First-principles data

Within r²SCAN, Ca2Zn7F18 (P-1, No. 2) is found to have a gap slope with pressure of 27.1 meV/GPa, a computed gap slope with log volume of -1.73 eV, a computed least direct gap slope with log volume of -2.55 eV and a hydrostatic bulk modulus of 63.8 GPa. Within r²SCAN, PdHfF6 (P-31c, No. 163) is found to have a gap slope with pressure of -5.3 meV/GPa, a computed gap slope with log volume of 0.17 eV, a computed least direct gap slope with log volume of 0.22 eV, a log moment slope with log volume of -0.03 and a hydrostatic bulk modulus of 31.6 GPa. Within r2SCAN+rVV10, C24H30Dy2O18P6 (P-1, No. 2) (remark: 4f levels left out) is found to have a gap slope with pressure of -74.8 meV/GPa, a computed gap slope with log volume of 1.31 eV, a computed least direct gap slope with log volume of 1.26 eV and a hydrostatic bulk modulus of 17.5 GPa. cesium hexatantalate (I4/m, No. 87) was studied in r²SCAN, where its gap slope with pressure equals 257 meV/GPa, its computed gap slope with log volume equals -6.50 eV and its hydrostatic bulk modulus equals 25.3 GPa. Within r2SCAN+rVV10, CsHgBr3 (P3_121, No. 152) is found to have a gap slope with pressure of -469 meV/GPa, a computed gap slope with log volume of 7.12 eV, a computed least direct gap slope with log volume of 5.32 eV and a hydrostatic bulk modulus of 15.2 GPa. Sr2InS4 (P-1) was studied in r2SCAN+rVV10, where its gap slope with pressure equals -43.7 meV/GPa, its computed gap slope with log volume equals 1.79 eV, its computed least direct gap slope with log volume equals 1.78 eV and its hydrostatic bulk modulus equals 41.0 GPa. Ba8AuSb5 (I-4, No. 82) was studied in r2SCAN+rVV10, where its gap slope with pressure equals -33.9 meV/GPa, its computed gap slope with log volume equals 0.98 eV, its computed least direct gap slope with log volume equals 1.14 eV and its hydrostatic bulk modulus equals 28.9 GPa. Within r²SCAN, Ca2GeP2 (P2_1/c, No. 14) is found to have a gap slope with pressure of -7.2 meV/GPa, a computed gap slope with log volume of 0.37 eV, a computed least direct gap slope with log volume of 0.90 eV and a hydrostatic bulk modulus of 51.3 GPa. Within r2SCAN+rVV10, K6MnTe4 (P6_3mc, No. 186) is found to have a gap slope with pressure of 0.4 meV/GPa, a computed gap slope with log volume of -0.01 eV, a computed least direct gap slope with log volume of 0.08 eV, a log moment slope with log volume of 0.02 and a hydrostatic bulk modulus of 16.2 GPa. scheelite-type gadolinium vanadate was studied in r²SCAN, where its gap slope with pressure equals 4.9 meV/GPa, its computed gap slope with log volume equals -0.73 eV, its computed least direct gap slope with log volume equals -0.73 eV, its log moment slope with log volume equals 0.02 and its hydrostatic bulk modulus equals 151 GPa. In the lab, GdVO4 (I41/amd) shows a bulk modulus of 114.6 GPa (powder, ultrasonic measurements). PbCu2O2 (C2/c, No. 15) was studied in r²SCAN, where its gap slope with pressure equals -46.5 meV/GPa, its computed gap slope with log volume equals 2.47 eV, its computed least direct gap slope with log volume equals 1.22 eV and its hydrostatic bulk modulus equals 53.2 GPa. Sn2P2O7 (P-1) was studied in r2SCAN+rVV10, where its gap slope with pressure equals -279 meV/GPa, its computed gap slope with log volume equals 4.59 eV, its computed least direct gap slope with log volume equals 4.59 eV and its hydrostatic bulk modulus equals 16.5 GPa. Within r²SCAN, Cu2SiS3 (Imm2) is found to have a gap slope with pressure of 18.5 meV/GPa, a computed gap slope with log volume of -1.65 eV, a computed least direct gap slope with log volume of -1.53 eV and a hydrostatic bulk modulus of 88.9 GPa. rubidium tetrafluoroferrate(III) (Pbcm, No. 57) was studied in r2SCAN+U, where its gap slope with pressure equals -17.7 meV/GPa, its computed gap slope with log volume equals 0.75 eV, its computed least direct gap slope with log volume equals 0.75 eV, its log moment slope with log volume equals -0.01 and its hydrostatic bulk modulus equals 42.7 GPa. Cu(SO2)2(PF6)2 (Fdd2, No. 43) was studied in r²SCAN, where its gap slope with pressure equals -17.6 meV/GPa, its computed gap slope with log volume equals 0.25 eV, its computed least direct gap slope with log volume equals 0.30 eV, its log moment slope with log volume equals 0.00 and its hydrostatic bulk modulus equals 14.2 GPa. ordered Sn0.25Ge0.25Si0.5 (I-42d, No. 122) was studied in r²SCAN, where its gap slope with pressure equals -17.4 meV/GPa, its computed gap slope with log volume equals 1.27 eV, its computed least direct gap slope with log volume equals 1.37 eV and its hydrostatic bulk modulus equals 72.8 GPa. Within r²SCAN, Ta2NbO7F (Cmmm, No. 65) is found to have a gap slope with pressure of 11.3 meV/GPa, a computed gap slope with log volume of -2.80 eV, a computed least direct gap slope with log volume of -3.42 eV and a hydrostatic bulk modulus of 249 GPa. zirconium triselenide (Cmcm, No. 63) was studied in r2SCAN+rVV10, where its gap slope with pressure equals -138 meV/GPa, its computed gap slope with log volume equals 4.51 eV and its hydrostatic bulk modulus equals 32.7 GPa. Within r²SCAN, strontium fluorapatite (P6_3/m, No. 176) is found to have a gap slope with pressure of 72.5 meV/GPa, a computed gap slope with log volume of -6.04 eV, a computed least direct gap slope with log volume of -6.08 eV and a hydrostatic bulk modulus of 83.3 GPa. Ba3Bi2O8 (R-3m, No. 166) was studied in r²SCAN, where its gap slope with pressure equals 11.7 meV/GPa, its computed gap slope with log volume equals -0.73 eV, its computed least direct gap slope with log volume equals -0.73 eV and its hydrostatic bulk modulus equals 62.4 GPa. Within r2SCAN+rVV10, scandium(III) telluride (R-3c, No. 167) is found to have a gap slope with pressure of -58.1 meV/GPa, a computed gap slope with log volume of 3.12 eV, a computed least direct gap slope with log volume of 2.72 eV and a hydrostatic bulk modulus of 53.7 GPa. K2Pd(OH)6 (R-3, No. 148) was studied in r²SCAN, where its gap slope with pressure equals -11.0 meV/GPa, its computed gap slope with log volume equals 0.42 eV, its computed least direct gap slope with log volume equals 0.42 eV and its hydrostatic bulk modulus equals 38.4 GPa. Within r2SCAN+rVV10, WMo2Se2S4 (P3m1, No. 156) is found to have a gap slope with pressure of 49.1 meV/GPa, a computed gap slope with log volume of -1.78 eV, a computed least direct gap slope with log volume of -1.78 eV and a hydrostatic bulk modulus of 36.2 GPa. Within r²SCAN, VCoAs (Pnma, No. 62) is found to have a gap slope with pressure of -0.5 meV/GPa, a computed gap slope with log volume of 0.09 eV, a computed least direct gap slope with log volume of 0.95 eV, a log moment slope with log volume of 2.23 and a hydrostatic bulk modulus of 170 GPa.